Computed values

When hexagonal ZrTaB4 in #191 (m/n superlattice, m = 1, n = 1) is calculated with HSE, the calculated E_gap is 0.00 eV.
When rhombohedral PbHg3ZnS5 in #160 (cell parameters taken from CdHg3ZnS5) is calculated with r²SCAN, the calculated E_gap is 0.59 eV.
We ran HSE on monoclinic Y2AlInO6 in #8 ((100)-plane biaxial strain: -3%) and found that its calculated E_gap is 4.57 eV.
When hexagonal Mg5In in #189 is calculated with OFR2, the calculated E_gap is 0.00 eV.
We ran GGA-PBEsol on cubic SrPd7 in #225 and found that its calculated E_gap is 0.00 eV.
We ran r²SCAN on roquesite (CuInS2) and found that its calculated E_gap is 0.36 eV. When it is measured, the band gap is 1.53 eV (chalcopyrite, single crystal, 300 K, spectroscopic ellipsometry).
We ran HSE12s on B3 BeTe (under biaxial strain of +2.4% in the (110) plane, other dimensions fixed) and found that its calculated E_gap is 2.65 eV. Experimentally, unstrained BeTe (zinc blende, F-43m) has a band gap of 2.8 eV (300 K, indirect, optical reflection).
When BaAg2O2 in I41/amd is calculated with HSE, the calculated E_gap is 3.06 eV.
When ilmenite-type ZnGeO3 ((0001)-plane biaxial strain: +1.2%) is calculated with GGA-PBEsol, the calculated E_gap is 2.18 eV.
When NaBiTi2O6 in Pmm2 is calculated with RS-DDH, the calculated E_gap is 4.87 eV. Experiment gives NaBiTi2O6 (alloy, R3c) a band gap of 3.26 eV (diffuse reflectance).
When rhombohedral Pb4S3Te in #160 is calculated with HSE, the calculated E_gap is 1.60 eV.
We ran LDA+U on tetragonal Au2CdSiTe4 in #121 (cell parameters taken from Au2ZnSiTe4) and found that its calculated E_gap is 0.00 eV.
When Ca2AuGa in Fm-3m is calculated with HSE, the calculated E_gap is 0.00 eV.
When orthorhombic K3H2F in #71 (at 1.5 GPa) is calculated with HSEsol+SOC, the calculated E_gap is 4.87 eV.
We ran HSE on tetragonal CrMoPt4 in #123 and found that its calculated E_gap is 0.00 eV.
When pseudowollastonite-type SrSiO3 ((001)-plane biaxial strain: +2.4%) is calculated with DD-r²SCANH, the calculated E_gap is 8.47 eV.